VTc in Pm-3m by r2SCAN → volume 13.6 Å³/atom; vs expt.: volume 13.84 Å³/atom (diffraction)
tetragonal FrAlGe in No. 129, Si dopant on a Ge site, 1 in 8 by r2SCAN-L (remark: doubtful: it includes the strain energy of another functional's geometry) → substitution energy 0.35 eV
hexagonal BaCu2Al3 in No. 191, Li dopant on a Cu site, 1 in 12 by SevenNet-0 (machine-learned potential) → substitution energy 0.07 eV
hexagonal IrRh3Cu3(0001) surface in No. 176, 4.3 Å film by r2SCAN → work function 5.07 eV